Simulation summary

[LDA] GaAlSe3 (R32, rhombohedral): c44 = 27.51 GPa, Poisson's ratio (Hill) = 0.314, polycrystalline P-wave velocity = 4.819 km s⁻¹, aggregate shear-wave velocity VS = 2.512 km s⁻¹, Debye temperature ΘD from the average sound velocity = 305.4 K
[optB88-vdW] B2 MoW (Pm-3m, cubic) (remark: doubtful: the k-mesh, or the interpolation on it, may be too coarse): mean Fermi speed = 6.268 10⁵ m/s
[MACE-MPA-0 (machine-learned potential)] Al2Y2La2O9 (P3m1, trigonal): lowest ω_opt(Γ) (< 0 if imaginary) = -139.9 1/cm
[optB88-vdW] PtZrSe4 (P-3m1, trigonal): average volume per atom = 24.1 Å³ per atom
[optB88-vdW] 1T-nickel ditelluride (P-3m1, trigonal): average volume per atom = 23.6 Å³ per atom [observed: volume 22.94 Å³/atom (diffraction)]
[r²SCAN] BaTiO2S (P4/mmm): calculated energy band gap = 0.83 eV
[PBE] AlAgPtCo (P4mm, tetragonal): average volume per atom = 14.4 Å³ per atom
[SevenNet-0 (machine-learned potential)] wurtzite gallium antimonide, ε_[11-20] = -1%, uniaxial (remark: without LO-TO splitting): highest Γ-point phonon frequency = 184 1/cm [observed: GaSb (F-43m): highest zone-centre phonon 226 cm⁻¹ (by Raman scattering, on a bulk sample)]
[PBE] Nb2Mo2S5Se3, sheet: work function = 5.74 eV
[PBE] germanium dioxide (GeO2) (Ima2, orthorhombic): electron effective mass = 0.62 mₑ
[PBEsol] chromium nitride (CrN) (P63/mmc, hexagonal): average volume per atom = 7.9 Å³ per atom [observed: CrN (Fm-3m): volume 8.92 Å³/atom (diffraction)]
[SCAN] TiZr2HfN4 (C2/m, monoclinic), ε_[001] = -1%, uniaxial: N(E) within ~0.2 eV of EF = 0.359 states/eV per atom
[rev-vdW-DF2] ScInN2 (R-3m), at 6 GPa: average volume per atom = 11.7 Å³ per atom
[HSE06@PBE] erniggliite (Tl2As2SnS6): calculated minimum direct band gap = 1.876 eV [observed: band gap 1.68 eV (powder, diffuse reflectance)]
[GFN1-xTB (tight binding)] WZ gallium arsenide, -2.4% [1-100] uniaxial strain, lateral dimensions fixed (remark: without LO-TO splitting): highest Γ-point phonon frequency = 230 1/cm [observed: GaAs (P63mc): highest zone-centre phonon 267 cm⁻¹ (nanostructure, Raman scattering at room temperature)]
[revTPSS] copper(I) telluride (Cu2Te) (I41/amd, tetragonal) (remark: doubtful: it includes the strain energy of another functional's geometry): formation energy from the elements = 0.31 eV atom⁻¹ [observed: Cu2Te (phase not stated): formation enthalpy -10 kcal/mol (298 K)]